First-principles data

Compound	Space group	lab value	Theory	Theoretical lowest direct band-gap energy E_dir [eV]
β-cristobalite-type germanium dioxide	#122	GeO2 (rutile, P42/mnm): band gap = 4.6 eV (single crystal, spectroscopic ellipsometry)	mBJ	6.635